| Crystal | Symmetry | System | lab value | Method | Remark | Result |
|---|---|---|---|---|---|---|
| PtPBr | P3m1 | two-dimensional (2D) nanosheet, 3L | - | PBE+D3(BJ) | doubtful | ionization potential 5.09 eV |
| Ti₂PtNiSi₂(1 0 0) surface | Pmn2₁ | 3.7-Å-thick slab | - | r²SCAN | - | work function 4.43 eV |
| Zr₂AuSe₄ | Fd3̄m | - | - | MACE-MPA-0 (machine-learned potential) | - | bulk modulus 72 GPa |
| cristobalite-like germanium diselenide(1 1 0) surface | I4̄2d | 8.1-Å-thick slab | - | GGA-PBEsol | - | ionization potential 6.04 eV |
| InGaSeTe | - | neutral Se-on-Te antisite in a sheet, 36-atom cell | - | GGA-PBE | - | height between the outermost atoms 5.269 Å; mean outward shift of the defect site's first shell of neighbours -0.064 Å; largest shift of a host atom 0.083 Å |
| Ti₂TaMoSe₈ | Pmm2 | Mn at the Ti position (MnTi) (site 1 of 2), substituted fraction x = 1/4 | - | rev-vdW-DF2 | - | density of states within about 0.4 eV of the Fermi level 0.457 states/eV per atom; spin polarisation near the Fermi level -15.61 %; net spin moment of the cell 2.921 μB; largest spin moment on one atom 2.648 μB |
| ferroelectric lithium niobate | - | - | optical gap = 3.83 eV (optical absorption) | GGA-PBE | - | theoretical band gap 3.61 eV |
| In₂Al₂AsPSb₂ | Pm | - | - | SevenNet-l3i5+D3(BJ) (machine-learned potential) | - | energy of mixing from InAlAsSb and InAlPSb in the R3m structure -4.673 meV/atom |
| VMoN2 | P-3m1 | neutral V vacancy, 36-atom cell | - | GGA-PBE | - | density of states within about 0.4 eV of the Fermi level 0.443 states/eV per atom |
| boron nitride | F4̄3m | O at the N position (ON), substituted fraction x = 1/27 | undoped BN (zincblende, F-43m): band gap = 6.4 eV (300 K) | GFN1-xTB (tight binding) | - | theoretical widest gap near the Fermi level 7.197 eV; theoretical gap between filled and empty levels 0.000 eV |
| HgSnNP | P3m1 | - | - | GGA-PBE | - | theoretical gap between filled and empty levels 0.000 eV |
| GeSi₅ | P3m1 | - | - | HSE06 | - | theoretical widest gap near the Fermi level 0.990 eV; theoretical gap between filled and empty levels 0.990 eV |
| beta-mercury sulfide(1 1 0) surface | F4̄3m | 18.7-Å-thick slab | - | HSE06 | - | electron affinity 5.02 eV |
| InGa₂P₂As | - | (100)-oriented slab, film thickness ~8 Å, plane indexed on the ordered lattice | - | GGA-PBE | - | lattice constant a 5.739 Å; lattice constant b 12.18 Å; mean distance to the nearest neighbour 2.416 Å; height between the outermost atoms 6.804 Å |
| β-cristobalite silica | I4̄2d | Al at the Si position (AlSi), +1% biaxial strain in the (001) plane, 1/8 doping | undoped SiO2 (quartz, P3121): band gap = 9.0 eV (approximate) | HSE06 | - | theoretical widest gap near the Fermi level 6.707 eV; theoretical gap between filled and empty levels 0.000 eV; net spin moment of the cell 1 μB; largest spin moment on one atom 0.168 μB |
| hexagonal Ag2O | P-3m1 | Hg substituting for Ag, 1 in 18 | - | r²SCAN | - | substitution energy -0.44 eV |